r2SCAN+SOC predicts that CdMg4S2Se3 (Imm2, no. 44) (remark: doubtful: it includes the strain energy of another functional's geometry) has a formation energy of -1.39 eV per atom. GGA-PBEsol predicts that Zn2SnO4 (Cmmm, no. 65) has a formation energy of -1.54 eV per atom. HSE gives LiICl2 (R-3m, no. 166) a formation energy of -0.85 eV per atom. GGA-PBEsol gives AuMg5 (P-62m, no. 189) a formation energy of -0.22 eV per atom. r2SCAN+D3(BJ)-ATM predicts that Y5AlN6 (Cmmm, no. 65) has a formation energy of -1.76 eV per atom. DFT-LDA predicts that ZrZnCu (P-6m2) has a formation energy of -0.29 eV per atom. MS-B86bl gives LiKSTe4 (I-4) a formation energy of -0.17 eV per atom. MACE-MPA-0 (machine-learned potential) predicts that Zn6S3Se2Te (P3m1, no. 156) has a formation energy of -0.69 eV per atom. SevenNet-0 (machine-learned potential) gives Rb2TlCO3F (P2_1/m, no. 11) a formation energy of -1.78 eV per atom. OFR2 gives Hf2WRu (P4/mmm, no. 123) a formation energy of -0.33 eV per atom. GGA-PBEsol gives Hf4CN3 (P-3m1) a formation energy of -1.59 eV per atom. r²SCAN predicts that Mg2HgZn3S6 (P3m1, no. 156) has a formation energy of -1.07 eV per atom. HSE gives CsNaPdH2 (R3m, no. 160) a formation energy of -0.23 eV per atom. GGA-PBEsol predicts that SnB2Se4 (I422, no. 97) has a formation energy of -0.18 eV per atom. LAK gives SnP2 (Pa-3, no. 205) (remark: doubtful: it includes the strain energy of another functional's geometry) a formation energy of 0.03 eV per atom. HSE gives SrMgPd6 (P4/mmm, no. 123) (remark: doubtful: it includes the strain energy of another functional's geometry) a formation energy of -0.54 eV per atom. SevenNet-l3i5 (machine-learned potential) predicts that TaNbCo10 (C2/m, no. 12) has a formation energy of -0.12 eV per atom. r²SCAN gives rhombohedral KNbO3 a formation energy of -2.78 eV per atom. As measured, KNbO3 (orthorhombic perovskite, Amm2) has a formation enthalpy of -1336 kJ/mol, or -2.769 eV/atom (powder, 298 K, oxide melt solution calorimetry with thermochemical cycle). DFT-LDA predicts that ZrSeS (Cm, no. 8) (remark: doubtful: it includes the strain energy of another functional's geometry) has a formation energy of -1.55 eV per atom. GGA-PBEsol gives CsRb2PF6 (R3, no. 146) a formation energy of -2.49 eV per atom. vdW-DF3-opt1 predicts that Pb4Ge3Sn (R3m, no. 160) has a formation energy of 0.25 eV per atom. r2SCAN+rVV10 predicts that Sr2Au3Si (R-3m, no. 166) has a formation energy of -0.55 eV per atom. r²SCAN gives MgCd2BeSSe3 (Pm, no. 6) a formation energy of -0.91 eV per atom. AM05 gives Ca3Sn2GeTe6 (P1, no. 1) (remark: doubtful: it includes the strain energy of another functional's geometry) a formation energy of -0.90 eV per atom.